Computed values

gas-phase dissociative ionization e⁻ + 1,4-C6H4(NH2)2 → C6H6N⁺ (SMILES Nc1cc[c]cc1) + NH2 + 2 e⁻, parent molecule: 1,4-diaminobenzene
functional: CCSD(T)//ωB97X-D3(BJ)
minimum energy thermochemically required for the reaction at 0 K: 12.07 eV

amorphous multicomponent oxide with In, Ga and Zn cations in a mole ratio of 3:1:2, In atom (with a share of the trapped electrons; neighbours O at 2.11, 2.17 and 2.30 Å; nearest metal In at 2.82 Å; 3.38 Å from the defect) at interstitial H (charge -1; as a hydroxyl; nearest metals Zn at 2.2 Å, In at 2.5 Å, In at 2.7 Å, Ga at 3.3 Å and Ga at 3.3 Å)
functional: LAK on r2SCAN geometries
remark: such values missed their lab check, which had only other elements; a learned potential made the glass; the structure isn't a minimum in HSE06; it may ionize in a larger cell; metals trap two of the electrons, and in HSE06 such forms are almost never as stable as charge +1; includes a lasting rearrangement of the glass
¹¹⁵In nuclear quadrupole coupling constant (C_Q): 329 MHz
electric-field-gradient (EFG) asymmetry η: 0.89

bare amorphous InGaZnO4, Al atom (bonded to 3 C, and to O of the surface) of intact adsorbed AlEt3, coverage 0.86 per nm²
functional: r2SCAN+rVV10
remark: one small patch, and a learned potential made the glass; at best metastable, as a reacted form is lower
shortest Al-C bond distance: 1.95 Å
longest Al–C bond: 2.28 Å
r(Al_ads–O_surf): 1.82 Å
vertical position with respect to the top non-H surface atom prior to adsorption: 0.2 Å

H atom loss from gas-phase IrH2⁻ to give IrH⁻
functional: ωB97M-V//ωB97X-D3(BJ)
remark: not checked against measurements; a ground state's spin is unsure
0 K dissociation energy: 2.62 eV

romarchite (tin monoxide), oxygen divacancy, charge +2, atom: O with 4 Sn at 2.17 to 2.36 Å, 2.5 Å from the defect
functional: r2SCAN ΔSCF
remark: such values missed their lab check
O 1s core-level binding energy shift from the defect-free crystal: 0.45 eV
O 1s BE shift due to initial-state effects, relative to the perfect lattice: 0.61 eV
final-state relaxation contribution to the O 1s BE shift from the perfect-lattice value: -0.16 eV

indium phosphide (InP), O interstitial defect, zero net charge
functional: PBEsol (partly with r2SCAN force constants) + T-matrix and Boltzmann transport
remark: the same calculation in r2SCAN missed its lab check; rough, as an atom is too loosely held to be harmonic
phonon thermal conductivity at 300 K and a defect density of 1 × 10¹⁷ cm⁻³: 50.9 W/m·K
phonon thermal conductivity at 300 K and a defect density of 1 × 10¹⁸ cm⁻³: 49.0 W/m·K
kL (300 K, defect conc. 1e19 cm⁻³): 39.0 W/m·K
lattice thermal conductivity at 300 K for a defect concentration of 1 × 10²⁰ cm⁻³: 20.3 W/m·K
κL at 300 K with 1 × 10²¹ defects/cm³: 8.82 W/m·K

sphalerite-type AlN with Zn and Ta occupying 4.17% and 2.08% of the cation sublattice, respectively, cell and ions relaxed to zero stress, single Al45Zn2TaN48 SQS cell
functional: r2SCAN+rVV10
volume per cation: 21.08 Å^3

4H-silicon carbide, O dopant on a C site, ground-state configuration in each charge state
functional: DD-r2SCAN
remark: not checked against measurements
relaxation volume in charge state 0: 2.6 Å^3
formation energy sensitivity to equibiaxial tensile strain in the (001) plane for the defect with charge 0, ∂E_form/∂ε: -34 meV/%
lowest slope of formation energy vs. tensile strain among defect orientations, uniaxial stress along [100], charge 0: -82 meV/%
maximum ∂E_form/∂ε over orientations, uniaxial tension along [100] with lateral relaxation, charge state 0: 123 meV/%

bare Cu(111), H2O adsorbed on a full inhibitor layer of pyridine (bound by pyridine → C5H4N* + ½ H2; 4.7 per nm²), 1.48 nm² cell, gas at 10 Pa
functional: transition-state theory on r2SCAN+rVV10
remark: this method missed its lab check on layers' densities and losses
log10(equilibrium coverage) of the molecularly adsorbed species at 250 °C, as a fraction of sites and with reactions neglected: -7.7

indium (In) [I4/mmm], cleavage along the (110) plane, body-centred tetragonal structure
functional: r2SCAN meta-GGA
remark: this method missed its lab check; in r2SCAN the structure is unstable, or nearly so, even before it's strained; leaves out plastic flow and lattice trapping
minimum Griffith mode-I fracture toughness over crack-front directions: 0.116 MPa m^0.5
Griffith K_Ic for the toughest crack-front direction: 0.173 MPa m^0.5

gas-phase dissociative electron attachment e⁻ + HfPh(OMe)3 → HfPh(OMe)2 + OCH3⁻
functional: ωB97M-V//ωB97X-D3(BJ)
remark: not checked against measurements
minimum energy thermochemically required for the reaction at 0 K: 3.88 eV

gaseous RuCl2(CO)2, name: dicarbonyldichlororuthenium
functional: binary-encounter-Bethe (BEB) theory on Hartree-Fock orbitals with an ωB97M-V threshold
remark: not checked against measurements; Hartree-Fock's electronic state may differ from DFT's
peak electron-impact TICS: 15.5 Å²
electron energy at which the ionization cross section peaks: 82 eV

an isolated pair of neutral Se and Ag atoms, lowest electronic state found, spin-unrestricted
functional: scalar-relativistic r2SCAN
net number of unpaired electrons at 1.4 Å: 1
net number of unpaired electrons at 1.5 Å: 1
net number of unpaired electrons at 1.6 Å: 1
net number of unpaired electrons at 1.8 Å: 1
net number of unpaired electrons at 2 Å: 1
net number of unpaired electrons at 2.2 Å: 1

the gas-phase dissociative ionization e⁻ + GeO2 → GeO + O⁺ + 2 e⁻
functional: ωB97M-V//ωB97X-D3(BJ)
remark: not checked against measurements
minimum energy thermochemically required for the reaction at 0 K: 16.58 eV

subsurface interstitial C under the Si-terminated IrSi(011) surface, axes b < a < c, 1.3 C atoms/nm², most stable site 2.15 to 4.3 Å deep
functional: rev-vdW-DF2
remark: a whole plane shifted sideways, so it may depend on the slab's size
height h of C above the top atoms of the bare surface: -4.55 Å
shortest C–Si distance: 1.95 Å
shortest C–Ir distance: 1.96 Å
C Bader charge: -1.02 e

methylated amorphous SiO2 (a model of SiOCH), with 2.8 Si-CH3 and 1.4 OH per nm², reaction O-H* + SiMe3(NEt2) → O-SiMe3* + HNEt2 (SiMe3(NEt2) = (diethylamino)trimethylsilane), 1.45 nm² cell, gas at 10 Pa
functional: transition-state theory on r2SCAN+rVV10
remark: this method missed its lab check on sticking probabilities; one patch of a glass that a learned potential made; the slab may have a lower form
Arrhenius activation energy at 250 °C, relative to the adsorbed state: 0.58 eV
log₁₀ of the Arrhenius prefactor for the surface reaction starting from the adsorbed state, in s⁻¹, at 250 °C: 11.6
log10(k/s⁻¹) from the adsorbed state at 250 °C: 6.1
decadic logarithm of the reverse reaction rate constant, k in s⁻¹, at 250 °C: 0.1
log10 of the reactive uptake coefficient at 250 °C: -5.2

aqueous etch step in which HF and H3O⁺ together break the Si-O bond of the Zr-silicate cluster Si(OH)3-OZr(OH)3, with 3 extra water molecules treated explicitly, 1 mol L⁻¹ preassembled etchant, via an associative pathway
functional: PBE0-D3(BJ)/SMD//B3LYP-D4
remark: this method missed its lab check; includes the metal's uptake of water; the metal may hold too few waters; forms with a further bridge, which can be much lower, were left out
Gibbs energy ΔG of the post-reactive complex relative to the reactants at infinite separation (25 °C): -53.9 kJ mol⁻¹

InGaZnO4 (R3m) with Sc on 25% of the In sites (3.1×10²¹ cm⁻³), crystal with Ga and Zn in separate layers, periodic array of neutral dopants, at the undoped r2SCAN lattice, no spin-orbit coupling
functional: HSE06 on r2SCAN geometries
remark: not checked against measurements
electron–dopant coupling strength (RMS matrix element × cell volume, Δk = 1.12 Å⁻¹, 2.69 eV from the CB edge): 5 eV Å³

ZrO2 in the monoclinic P21/c phase with cation-site fractions of 6.25% Y and 3.12% Si and a compensating O-site vacancy fraction of 1.56%, cell and ions relaxed to zero stress, single Zr29Y2SiO63 SQS cell
functional: r2SCAN+rVV10
remark: not checked against measurements
ΔE vs. Pca2_1: -20.7 meV per formula unit

amorphous Ga-Zn oxide (Ga:Zn = 1:2), O atom (bonded to 4 Zn; 3.33 Å from the defect) at an O vacancy holding one H (charge -1; as H on metal; the missing O was bonded to 4 Zn; nearest metals Zn at 1.6 Å, Zn at 1.8 Å, Zn at 1.9 Å, Zn at 2.1 Å and Zn at 2.9 Å)
functional: LAK on r2SCAN geometries
remark: such values missed their lab check; a learned potential made the glass; it may ionize in a larger cell; metals trap two of the electrons, and in HSE06 such forms are almost never as stable as charge +1
¹⁷O quadrupolar coupling constant C_Q: 1.73 MHz

interstitial Cl in amorphous In-Zn oxide (In:Zn = 2:1), at a site where it rests at charge -1 as a chloride ion, with Cl bonded to Zn at 2.60 Å, In at 2.62 Å, In at 2.86 Å, Fermi level at the conduction band minimum, against ½Cl2
functional: HSE06 (relaxed in HSE06)
remark: a learned potential made the glass; not checked against measurements; one site in one model; includes a lasting rearrangement of the glass
defect formation energy E^f[X^q] for q = -1: -1.02 eV

mono-Br-terminated Si(100)-(2×1) (one Br bonded to each dimer atom), etch step (*Si)SiBr3 → *SiBr + SiBr2(g) (SiBr2 leaving; once the site has reacted with 2 HBr), cell area 1.18 nm²
functional: r2SCAN+rVV10
remark: includes the strain of a crowded layer
new silicon–bromine bond length in the product: 2.26 Å

third transition state in the aqueous cleavage of the Si-H bond of Si(GeH3)F2-H (a cluster model of SiGe) by F⁻, 3 further explicit waters, etchant at 1 mol/L, associative path; at this point: Si-F forms
functional: ωB97M-V/SMD//B3LYP-D4
Si-H Wiberg bond order (bond to the leaving group): 0.84
net atomic charge of the silicon centre from intrinsic atomic orbitals: 1.33 e
intrinsic atomic orbital (IAO) charge of the departing hydrogen: -0.24 e
Wiberg bond index (WBI) for the incipient Si–F bond: 0.14

gas-phase dissociative electron attachment e⁻ + ZnCl(dmp) → Zn(dmp)⁻ (rearranged) + Cl, dmp: 3-dimethylaminopropyl
functional: ωB97M-V//ωB97X-D3(BJ)
remark: not checked against measurements
minimum energy thermochemically required for the reaction at 0 K: 4.41 eV

bare, unpassivated (100) MgO, C atom (bonded to 3 H and Si; one of 3 alike) of intact adsorbed SiMe3(NMe2), adsorption density 0.71 nm⁻²
functional: r2SCAN ΔSCF on r2SCAN+rVV10 geometries
remark: its lab check passed, but had no case like this
EB(C 1s) (adsorbate-free surface E_vac = 0, calibrated to one experimental line): 289.23 eV

Al-for-Hf substitution in a monoclinic HfO2(010) stack with Mo(110) electrodes on both sides, site in the monoclinic-phase HfO2 film with 7 O bonds, 10.4 Å from the electrode's outermost plane at interface 1, 9.4×10¹³ cm⁻²
functional: r2SCAN meta-GGA
remark: one site in one model; not checked against measurements
formation enthalpy at the electrode's Fermi energy, relative to fcc Al and hcp Hf metals: 2.30 eV

wurtzite Al0.67Sc0.33N alloyed with La at 16.7% of the cation sites, (0001) layer biaxially strained by +3%, one Al24Sc16La8N48 quasirandom cell, no configurational averaging
functional: r2SCAN meta-GGA
remark: the same calculation in r2SCAN+rVV10 missed its lab check
optical dielectric constant normal to the c-axis: 5.80
high-frequency dielectric constant parallel to the c axis: 5.99

gaseous CoMe(CO)2⁺, doublet, cation of: dicarbonyl(methyl)cobalt
functional: ωB97M-V//ωB97X-D3(BJ)
remark: a ground state's spin is unsure
relative electronic energy of the quartet state (doublet = 0): 0.04 eV

the gas-phase reaction In(CH2SiMe3)Cl2 → InCl2 + CH2SiMe3
functional: r2SCAN-D4//PBE0-D3(BJ)
remark: not checked against measurements
BDE at 298 K: 244.6 kJ mol⁻¹

solid Ti(C7H7)(C5H4Me) (C7H7 has SMILES C1=CC=C[CH-]C=C1), molecular crystal, space group P21/c, 4 formula units per primitive cell, hypothetical packing copied from the Zr analogue
functional: r2SCAN-D4//rev-vdW-DF2
remark: the same calculation in rev-vdW-DF2 missed its lab check on differences between like compounds; melting and decomposition are ignored; this method overstates metal-organics' vapor pressures, on average over tenfold; a very soft mode may overstate the entropy and pressure
vapour pressure at 25 °C expressed as log₁₀(p/Pa): 0.4
vapour pressure at 50 °C expressed as log₁₀(p/Pa): 1.6
vapour pressure at 100 °C expressed as log₁₀(p/Pa): 3.4
vapour pressure at 150 °C expressed as log₁₀(p/Pa): 4.8
sublimation point at 1 Torr: 337 K

a free-standing (110) film of 8 cation layers cut from polar orthorhombic (Pca21) HfO2, polar axis c, with 3 × (O replaced by 2 F) on each face per 36 Å² cell
functional: r2SCAN+rVV10
remark: not checked against measurements; it may have no barrier to the lower form; only metastable
surface energy (mean of both faces, relative to the crystal and free HF and H2O at 0 K): -0.9 J m⁻²
relative energy ΔE with the bulk m-phase (P21/c) and isolated HF and H2O at 0 K as reference states: -204.9 meV per cation
oxygen-to-fluorine substitution energy of the bare film per O replaced by 2 F (reactant HF, byproduct H2O, negative if favorable): -2.240 eV
energy relative to the most stable structure found for this film: 9 meV per cation
magnitude of the vacuum-level offset between the two faces: 0.00 eV
ionization potential change ΔI compared with the bare slab (bulk valence band top to vacuum level, both faces averaged): 3.72 eV

W [Im-3m]
functional: r2SCAN meta-GGA
length of lattice vector a: 3.169 Å
experiment: a = 3.165 Å (powder, X-ray diffraction standard value)